First-principles data

SbNbS4 (space group P3m1), Mo substitutional on Nb, 1/4 substitution by PBE+D3(BJ) => cell parameter a 3.513 Å, c 11.65 Å, ⟨d_NN⟩ (dopant site, 6-fold coordination) 2.491 Å, relative change in mean atomic volume 0.003 %
rh-In2O3, Sn substitutional on In, 1/12 substitution by DFT (PBEsol) => cell parameter a 5.536 Å, c 14.57 Å, ⟨d_NN⟩ (dopant site, 6-fold coordination) 2.131 Å, relative change in mean atomic volume 0.808 %
GeSi3C3Sn (space group R3m) by DFT (PBEsol) => cell parameter a 3.346 Å, c 34.23 Å
α-Fe2O3 (space group R-3c), P substitutional on O, dopant: P, 16.7% by r2SCAN meta-GGA => cell parameter a 5.062 Å, c 14.15 Å, ⟨d_NN⟩ (dopant site, 4-fold coordination) 2.192 Å, relative change in mean atomic volume -1.020 %
CuPt-ordered InAlP2 (space group R3m) by DFT (PBE) => cell parameter a 4.050 Å, c 19.89 Å
CuAgS (space group Cmcm) by r2SCAN meta-GGA => cell parameter a 3.935 Å, b-axis length 6.765 Å, c 8.258 Å [lab value: a = 4.06, b = 6.66, c = 7.99 Å (diffraction, on the paper's own axes)]
α-Ga by DFT (PBEsol) => cell parameter a 4.498 Å, b-axis length 7.646 Å, c 4.512 Å, density 5.970 g/cm^3, mean NN distance 2.495 Å, minimum atomic pair distance r_min 2.495 Å [lab value: a = 4.52 Å (A11, 293 K, on the paper's own axes), density = 5.904 g/cm³ (orthorhombic)]
MgO2 (space group R-3m) by DFT (PBEsol) => cell parameter a 3.170 Å, c 10.39 Å, density 3.103 g/cm^3, mean NN distance 1.679 Å, minimum atomic pair distance r_min 1.478 Å [lab value: MgO2 (Pa-3): density = 3.3 g/cm³]